DFT results

Crystal, Symmetry, experimental value, Method, Mean atomic volume [A^3/atom]
Ta3V2Ge3B, P63/mcm, -, PBE, 14
TiSi, Pm-3m, -, PBE, 15
CoFeZr, "Imma, orthorhombic", -, PBE, 14
Hg2CuTm5, "I4/mcm, tetragonal", -, r²SCAN, 25
Ca2MnRuGe2, P4/nmm, -, r²SCAN, 21
La5Pb3Se, P63/mcm, -, r²SCAN, 33
Cs3BO3, "P6_3/m, hexagonal", -, r2SCAN+rVV10, 23
CuFeNa2As2, "Ibam, orthorhombic", -, r²SCAN, 19
La2GeAs, "Cmcm, orthorhombic", -, r²SCAN, 29
Be5Pt, "P6_3mc, hexagonal", -, r²SCAN, 9
CoBa2SbO6, "P4mm, tetragonal", -, HSE06, 13
TaRhO4, "I4_1md, tetragonal", -, PBE, 11
ZnKP3O9, "R3, rhombohedral", -, r²SCAN, 15
spinel Ti2LiO4, "Fd-3m, cubic", volume 10.55 Å³/atom (diffraction), r2SCAN+U, 11
MoMnAc2O6, "P2_1/c, monoclinic", -, r²SCAN, 14
Eu3O3Br2, "R-3m, rhombohedral", -, PBE, 22